Task: estimate the r2SCAN meta-GGA result for FeNiB₂ (100) (#31) (6.1 Å thin film) (remark: doubtful).
Answer: N(E) within ~0.2 eV of EF 0.434 states/eV per atom

Task: estimate the HSE06@PBE result for BeZn₂S₂Te (010) (#44) (3.9 Å thin film).
Answer: valence band maximum below the vacuum level 5.22 eV

Task: estimate the GGA-PBE result for a neutral Ni vacancy defect (site 2 of 3) in Ni₃SO₆ (#146) (periodic cell with 40 atoms).
Answer: net spin magnetization integrated over the cell 8 μ_B and largest local magnetic moment (spin contribution) 1.399 μ_B

Task: estimate the HSE06@PBE result for InAl₂Sb₃ (010) (#44) (13.5 Å thin film).
Answer: computed lowest direct bandgap 1.688 eV

Task: estimate the optB88-vdW result for Si-site As (site 1 of 3) in Ge₇Si₃ (#8) (sublattice concentration 1/9) (remark: doubtful: it includes the strain energy of another functional's geometry).
Answer: ΔE_sub 0.47 eV

Task: estimate the optB88-vdW result for the (001) surface plane of sanmartinite (ZnWO₄) (9.9 Å thin film).
Answer: valence band maximum below the vacuum level 8.07 eV

Task: estimate the MACE-MPA-0 (machine-learned potential) result for CrTiHfN₃ (110) (#107) (4.3 Å thin film).
Answer: E_surf 1.28 J/m2

Task: estimate the GGA-PBEsol result for a (112̄0) thin film of TaC (around 11 Å in thickness).
Answer: lattice parameter a 2.860 Å, cell parameter along the b axis 5.236 Å, average nearest-neighbor distance ⟨dNN⟩ 2.170 Å and vertical distance between the top and bottom atoms 8.813 Å

Q: What does MS2 give for N substituting for O (next to 4 Sn) in SnGeO2 (P4/nmm) (1 in 16) (remark: doubtful: it includes the strain energy of another functional's geometry)?
A: The ΔE_sub is 3.93 eV.

Q: What does HSE06 hybrid DFT give for the (010) surface of SiGe (Amm2) (9.9 Å film, hydrogen-capped)?
A: The valence band maximum below the vacuum level is 4.86 eV.

Q: What does DFT-LDA give for diamond (C)?
A: The volume is 5.5 A^3/atom.
Experiment gives C (Fd-3m) a volume of 5.67 Å³/atom (303 K, diffraction).

Task: estimate the GGA-PBEsol result for Al-site Ga in CoAl₂ (#164) (25% Ga doping).
Answer: lattice parameter a 2.768 Å, c lattice constant 6.032 Å, mean distance between the dopant and its 3 nearest neighbours 2.444 Å and per-atom volume change ΔV/V0 0.211 %

Q: What does GGA-PBE give for the (100) surface of ZrO2 (P42/nmc) (3.6 Å film)?
A: The average nearest-neighbor distance ⟨dNN⟩ is 1.987 Å, the slab thickness between the outermost nuclei is 1.884 Å and the minimum nearest-neighbour distance is 1.987 Å.

Q: What does DFT-LDA give for TaSTe (P-6m2) (remark: doubtful)?
A: The N(E) within ~0.4 eV of EF is 0.818 states/eV per atom.

Task: estimate the r2SCAN+D3(BJ) result for a freestanding sheet of As₂O₃ (#43) (1 monolayer).
Answer: electron affinity (EA) 1.81 eV

Q: What does HSE06@PBE give for scheelite LaNbO₄ (001) (5.7 Å thin film)?
A: The computed lowest direct bandgap is 6.247 eV.
Experimentally, bulk LaNbO4 (monoclinic fergusonite, C2/c) has a band gap of 4.35 eV (powder, UV-vis diffuse reflectance).

Task: estimate the GGA-PBEsol result for the (0001) surface of α-Ga2O3 (R-3c) (4.5 Å film).
Answer: electron affinity (EA) 3.73 eV
As measured, Ga2O3 (C2/m) has an electron affinity of 4 eV (approximate).

Q: What does SevenNet-0+D3(BJ) (machine-learned potential) give for GaAlSb₂ (112̄0) (#156) (4.3 Å thin film)?
A: The E_surf is 0.52 J/m2.

Task: estimate the DFT-LDA result for As-site O (next to 2 Al, 2 Ga and 2 Sc) in ScGaAl₂As₄ (#139) (sublattice concentration 1/16) (remark: doubtful: it includes the strain energy of another functional's geometry).
Answer: ΔE_sub -3.67 eV

Q: What does LAK give for the (010) surface of SnSi5 (Imm2) (11.9 Å film, hydrogen-capped)?
A: The computed lowest direct bandgap is 1.120 eV.

Task: estimate the GGA-PBEsol result for Cu-site Ag in CuIrAl (#47) (sublattice concentration 1/8).
Answer: lattice parameter a 2.787 Å, cell parameter along the b axis 4.103 Å, c lattice constant 4.274 Å, mean distance between the dopant and its 10 nearest neighbours 2.820 Å and per-atom volume change ΔV/V0 1.475 %

Q: What does GGA-PBE give for ZnCd₃O₄ (#221) (remark: doubtful: the cell and its end members may not have kept one structure)?
A: The ΔH_mix relative to CdO (Fm3̄m) and ZnO (Fm3̄m) is 65.80 meV per atom.

Q: What does GGA-PBEsol give for F-site S (site 2 of 4) in CsAs₄F₁₃ (#82) (sublattice concentration 1/26)?
A: The lattice parameter a is 10.10 Å, the c lattice constant is 6.488 Å, the mean distance between the dopant and the closest atom is 2.254 Å and the per-atom volume change ΔV/V0 is 7.521 %.

Task: estimate the EAM (force field) result for MgAl₄ (#2) (remark: doubtful).
Answer: Hill-averaged shear modulus GH 26.34 GPa, Young's modulus E in the Hill approximation 70.53 GPa, ν (Hill average) 0.339, longitudinal wave velocity of the polycrystalline aggregate 6.550 km/s, shear sound speed (polycrystalline) 3.233 km/s and Debye temperature derived from elastic moduli 416.8 K

Task: estimate the PBEsol+D3 result for a neutral As vacancy defect (site 3 of 3) in Ga₅As₃Sb₂ (#8) (periodic cell with 30 atoms) (remark: doubtful).
Answer: net spin magnetization integrated over the cell 0.001 μ_B and largest local magnetic moment (spin contribution) 0.000 μ_B

Q: What does DFT-LDA give for LiMg₂Sn (010) (#8) (10.0 Å thin film)?
A: The N(E) within ~0.2 eV of EF is 0.361 states/eV per atom.

Q: What does GGA-PBE give for BiSeI (#62)?
A: The lattice parameter a is 8.806 Å, the cell parameter along the b axis is 4.252 Å, the c lattice constant is 12.07 Å, the volumetric mass density is 6.098 g/cc, the average nearest-neighbor distance ⟨dNN⟩ is 2.913 Å and the minimum nearest-neighbour distance is 2.745 Å.
Measurements on BiSeI (Pnma) find a = 8.707, b = 4.22, c = 10.584 Å (on the paper's own axes) and a density of 7.16 g/cm³ (298 K, X-ray).

Task: estimate the r2SCAN meta-GGA result for N-site C (site 3 of 3) in Sc₄InN₅ (#166) (sublattice concentration 1/15).
Answer: lattice parameter a 3.228 Å, c lattice constant 39.24 Å, mean distance between the dopant and its 6 nearest neighbours 2.283 Å and per-atom volume change ΔV/V0 0.803 %

Q: What does GGA-PBEsol give for NbGaC₂ (112̄0) (#164) (3.5 Å thin film)?
A: The E_surf is 1.91 J/m2.

Task: estimate the GGA-PBE result for Sb-site Sn in InGaAsSb (#156) (11.1% Sn doping).
Answer: lattice parameter a 4.350 Å, c lattice constant 7.311 Å, mean distance between the dopant and its 4 nearest neighbours 2.735 Å and per-atom volume change ΔV/V0 -0.327 %

Task: estimate the GGA-PBEsol result for marcasite-type RuP₂ (100) (7.7 Å thin film).
Answer: E_surf 2.75 J/m2

Task: estimate the PBE+D3 result for GeSiCSn (#156).
Answer: N(E) within ~0.4 eV of EF 0.062 states/eV per atom